First-principles data

formula  symmetry  system  observed  theory  remark  result
VNbO4  Cmmm  +2% biaxial strain in the (010) plane  -  DFT-PBEsol  -  unit-cell parameter a 6.702 angstrom; b lattice parameter 6.604 angstrom; unit cell dimension c 3.010 angstrom; theoretical density 5.181 g/cm³; mean nearest-neighbour (NN) spacing 1.990 angstrom; shortest V nearest-neighbour distance 1.975 angstrom
cubic PbNbO3  Pm-3m  -  -  r²SCAN+rVV10  -  atomic volume 13.3 Å³ per atom
monoclinic RhCo  Pm  -  -  DFT-PBEsol  -  density of states within about 0.2 eV of the Fermi energy 1.416 states/eV per atom; spin polarization ratio near the Fermi energy -12.36 %; highest spin magnetic moment among all atomic sites 1.707 Bohr magnetons
trigonal MgCdZnS3  P3m1  -  -  DFT-PBE  -  c13 37.91 GPa; c33 105.6 GPa; c44 18.04 GPa
monoclinic Zr2TiMoS8  P2/m  uniaxial strain ∥ [100]: -1%  -  rev-vdW-DF2  -  unit-cell parameter a 5.959 angstrom; b lattice parameter 3.471 angstrom; unit cell dimension c 11.52 angstrom; theoretical density 4.061 g/cm³; mean nearest-neighbour (NN) spacing 2.460 angstrom; shortest Mo nearest-neighbour distance 2.455 angstrom
Al3PAs2  Imm2  -  -  PET-MAD-S 1.6+D3(BJ) (machine-learned potential)  -  atomic volume 21.8 Å³ per atom
monoclinic InGa3Al4N8  Cm  -  -  DFT (LDA)  -  direction-averaged hole mass m_h (harmonic mean) 0.767 m_e
monoclinic Ge4Si5C5  Cm  uniaxial strain ∥ [100]: -1.2%  -  DFT (LDA)  -  density of states within about 0.4 eV of the Fermi energy 0.102 states/eV per atom
tetragonal Ba2CeMoO6  P4/mmm  -  -  DFT-PBEsol  -  net magnetization 0.13 μ_B/atom
monoclinic YScGa4N6  Cm  -  -  DFT-PBE  -  electron effective mass 0.42 m_e
cubic zirconium(IV) silicate (ZrSiO4)  F-43m  -  ZrSiO4 (amorphous): band gap 6.0 eV  DFT-HSE06  -  calculated band gap E_g 6.49 eV
monoclinic Ru2Rh  C2/c  uniaxial strain ∥ [001]: -2.4%  -  PW91  -  density of states within about 0.2 eV of the Fermi energy 0.878 states/eV per atom
rhombohedral germanium carbide (GeC)  R-3m  under an applied pressure of 6 GPa  -  GLLB-SC  -  calculated band gap E_g 1.06 eV
SnSiO4  Cmmm  -1.5% biaxial strain in the (001) plane  -  DFT-HSE06  -  calculated band gap E_g 4.29 eV
tetragonal Pb2TiRuO6  P4/mmm  -  -  MACE-MPA-0 (machine-learned potential)  -  atomic volume 12.7 Å³ per atom
hexagonal ZrTaNb2N4  P-6m2  uniaxial strain ∥ [0001]: +1.5%  -  rev-vdW-DF2  -  density of states within about 0.2 eV of the Fermi energy 0.224 states/eV per atom; strain energy per atom 4.263 meV per atom; stress along the uniaxial loading direction (positive for tension) 8.161 GPa
Sc2Ge2Se5  P-3m1  -  -  rev-vdW-DF2  -  electron effective mass 0.24 m_e
trigonal Al3P2As  P3m1  -  -  GW (G0W0@PBE)  -  calculated lowest direct band-gap energy E_dir 3.128 eV
trigonal B2NP  P3m1  -  -  DFT-PBE  -  electron effective mass 0.42 m_e
rhombohedral TbMn2Fe  R-3m  -  -  DFT-PBE  -  unit-cell parameter a 5.047 angstrom; unit cell dimension c 24.57 angstrom
trigonal Cr3TaCN3  P3m1  -  -  DFT-PBEsol  -  density of states within about 0.2 eV of the Fermi energy 0.413 states/eV per atom
NaBaF3  Pm-3m  -  -  PET-MAD-S 1.6 (machine-learned potential)  -  compression modulus 62 GPa
hexagonal LaCuPb  P63/mmc  -  -  WC  doubtful  density of states within about 0.2 eV of the Fermi energy 0.283 states/eV per atom
trigonal TiSi5C6  P3m1  -  -  SCAN  doubtful: it includes the strain energy of another functional's geometry  enthalpy of formation -0.28 eV per atom
orthorhombic WMoN2  Pmma  uniaxial strain ∥ [010]: +2%  -  SevenNet-l3i5 (machine-learned potential)  -  atomic volume 10.3 Å³ per atom
MnCoB2  Pmn21  -0.8% uniaxial strain along [100]  unstrained Co0.5Mn0.5B (alloy, Pnma): saturation moment per atom 0.4245 μB (VSM)  DFT-PBE  -  net magnetization 0.49 μ_B/atom
trigonal TiSnS2Se2  P3m1  -  -  r²SCAN+D3(BJ)  -  electron effective mass 0.69 m_e
MnOBr  -  sheet  -  DFT-HSE06  -  net magnetization 1.33 μ_B/atom
tetragonal hafnium zirconate (HfZrO4)  I-4m2  -  -  PET-OMat-S (machine-learned potential)  -  atomic volume 14.4 Å³ per atom
KLaSn2O6  I-42m  -2.25% biaxial strain in the (001) plane, other dimensions held  -  MACE-MPA-0 (machine-learned potential)  -  strain energy per atom 14.43 meV per atom; average of the two in-plane principal stresses (tension taken as positive) -8.080 GPa
cubic indium(II) sulfide (InS)  Fm-3m  -  -  DFT-PBE  -  c44 17.94 GPa; Poisson's ratio (Voigt–Reuss–Hill average) 0.409; longitudinal acoustic velocity (polycrystalline average) 3.703 km/s; S-wave velocity of the polycrystalline material 1.453 km/s; Debye temperature from elastic wave velocities 172.3 K
orthorhombic HfSi2O6  C222  -  -  DFT-PBEsol  -  calculated lowest direct band-gap energy E_dir 5.140 eV